Compound  Symmetry  System  Method  Remark  Result  observed
beta-Ga<sub>2</sub>O<sub>3</sub>  -  under biaxial strain of +3% in the (001) plane  DFT-PBEsol  -  distance from Ga to its farthest first-shell neighbor 2.117 Å; strain component in the direction normal to (001) -1.729 %  -
Hf<sub>3</sub>V<sub>2</sub>N<sub>5</sub>  R-3m  uniaxial [0001] strain of +3%, laterally clamped  DFT-PBE  -  avg. NN distance r<sub>NN</sub> 2.198 Å; minimum first-shell distance around V 2.083 Å; distance from V to its farthest first-shell neighbor 2.242 Å  -
HfZrO<sub>4</sub>  Pc  -  DFT-PBE  doubtful: differences from other cells or methods may come from unequal k-meshes, smearings or other settings  CBM effective mass 1.93 m₀  -
SnS<sub>2</sub>  I-42d  -  PBE+D3(BJ)  -  volume 26.3 Å³ per atom  -
CdI2-type SnSe<sub>2</sub>  -  under biaxial strain of +2% in the (0001) plane  GW (G0W0@LDA)  -  theoretical VBM–CBM gap 0.42 eV  unstrained SnSe2 (P-3m1): band gap 1.2 eV (300 K, optical absorption)
IrPt<sub>7</sub>Si<sub>8</sub>  Pm  under biaxial strain of +1.5% in the (100) plane  DFT-r2SCAN  -  volume 15.2 Å³ per atom  -
CoRh  P4/mmm  at 3 GPa  DFT-PBE  -  volume 12.5 Å³ per atom  -
ScAlN<sub>2</sub>  P3m1  -  DFT-PBEsol  -  theoretical minimum direct band gap 3.263 eV  -
Ta3Al5  Pmmm  +1.2% biaxial strain in the (010) plane  MACE-MPA-0 (machine-learned potential)  -  total energy per atom referenced to zero strain 3.017 meV per atom; average of the two in-plane principal stresses (tension taken as positive) 2.396 GPa  -
ZrMoSe<sub>5</sub>  Pm  at a pressure of 2.5 GPa  DFT-PBE  doubtful: the cells may differ in a second way, such as a distortion that only some of them made, so their differences needn't come from the stated change  a 9.149 Å; b 3.672 Å; c-axis lattice parameter 10.98 Å; density ρ 5.496 g/cm³; avg. NN distance r<sub>NN</sub> 2.482 Å; mean first-shell distance at the Zr site 2.756 Å  -
BiSb<sub>3</sub>Te<sub>6</sub>  Cm  -  r2SCAN+rVV10  doubtful: the gap is so narrow that the bands may be crossed or inverted  theoretical minimum direct band gap 0.116 eV  BiSb3Te6 (alloy, R-3m): band gap 0.17 eV (FTIR absorption edge)
Bi<sub>2</sub>RuFeO<sub>6</sub>  Pmm2  -  DFT (LDA)  doubtful: it includes the strain energy of another functional's geometry  formation enthalpy -1.20 eV per atom  -
FeB-type YNi  -  -  DFT-PBEsol  -  formation enthalpy -0.43 eV per atom  -
ScNb<sub>2</sub>VB<sub>4</sub>  P1  P1-ordered, unlike-pair fraction 50%  vdW-DF-cx  doubtful: it includes the strain energy of another functional's geometry  ΔE relative to the Amm2 configuration -17.77 meV per atom  -
ZrTiSe<sub>4</sub>  P2/m  under biaxial strain of -3% in the (100) plane  PBE+D3(BJ)  -  volume 21.4 Å³ per atom  unstrained ZrTiSe4 (P2/m): volume 23.13 Å³/atom (diffraction)
Co<sub>3</sub>Ni<sub>5</sub>Si<sub>8</sub>  Pm  uniaxial [001] strain of +2%, laterally clamped  SevenNet-l3i5 (machine-learned potential)  -  total energy per atom referenced to zero strain 3.008 meV per atom; σ (uniaxial, tension positive) 3.925 GPa  -
Sn2SSe2Te  P3m1  at 6 GPa  PBE+D3(BJ)  -  volume change -11.39 %  -
Pb<sub>2</sub>SbI  P3m1  -  PET-OMat-S (machine-learned potential)  -  formation enthalpy -0.27 eV per atom  -
TaNbMo2  P2/m  -  DFT-PBE  -  volume 16.9 Å³ per atom  -
W4Pt3  Fmm2  on the lattice of W4Ag3  revPBE  -  N(E) within ~0.2 eV of E<sub>F</sub> 0.781 states/eV per atom  -
Sc<sub>2</sub>O<sub>3</sub>  R-3c  +2% uniaxial strain parallel to [0001]  CHGNet 0.3.0 (machine-learned potential)  -  volume 12.0 Å³ per atom  unstrained Sc2O3 (Ia-3): volume 11.89 Å³/atom (296 K, diffraction)
Zn<sub>2</sub>PH  P-6m2  -  r2SCAN+D3(BJ)  -  N(E) within ~0.2 eV of E<sub>F</sub> 0.033 states/eV per atom  -
TlI  F-43m  -  HSE06@PBE  -  theoretical VBM–CBM gap 3.18 eV  TlI (Cmcm): band gap 2.8 eV
SbTaCl<sub>8</sub>  Cmmm  at a pressure of 1.5 GPa  PBE+D3(BJ)  -  CBM effective mass 0.55 m₀  -
Y<sub>2</sub>MnFeO<sub>6</sub>  P-6m2  at a pressure of 8 GPa  DFT-PBEsol  not the ground state  volume change -4.461 %  -
SiO<sub>2</sub>  Ima2  at a pressure of 8 GPa  Vashishta (force field)  -  volume 11.5 Å³ per atom  SiO2 (P3121) at ambient pressure: volume 12.58 Å³/atom (diffraction)
Ta2Ir  I4/mcm  -  MS2  -  N(E) within ~0.2 eV of E<sub>F</sub> 0.863 states/eV per atom  -
MgCdZn<sub>2</sub>S<sub>4</sub>  P3m1  P3m1-ordered, unlike-pair fraction 30%  PET-OMat-S (machine-learned potential)  -  formation enthalpy -0.90 eV per atom  -
MgZnBi<sub>4</sub>O<sub>12</sub>  Pm  under biaxial strain of -1.6% in the (001) plane  DFT-PBEsol  -  distance from Bi to its farthest first-shell neighbor 2.154 Å; strain component in the direction normal to (001) 1.026 %  -
Hf<sub>4</sub>ZrN<sub>5</sub>  I4/mmm  -  DFT-PBEsol  -  theoretical VBM–CBM gap 0.00 eV  -
Ru<sub>8</sub>N<sub>5</sub>  P4/mmm  using the Ta<sub>8</sub>N<sub>5</sub> cell parameters  DFT-PBEsol  -  avg. NN distance r<sub>NN</sub> 2.130 Å; mean first-shell distance at the Ru site 2.186 Å  -
GaVS4  Cmmm  -  DFT-PBEsol  -  density ρ 3.764 g/cm³; avg. NN distance r<sub>NN</sub> 2.318 Å; a 7.840 Å; b 8.286 Å; c-axis lattice parameter 3.381 Å; mean bond length between the S site and its 3 nearest neighbours 2.361 Å  -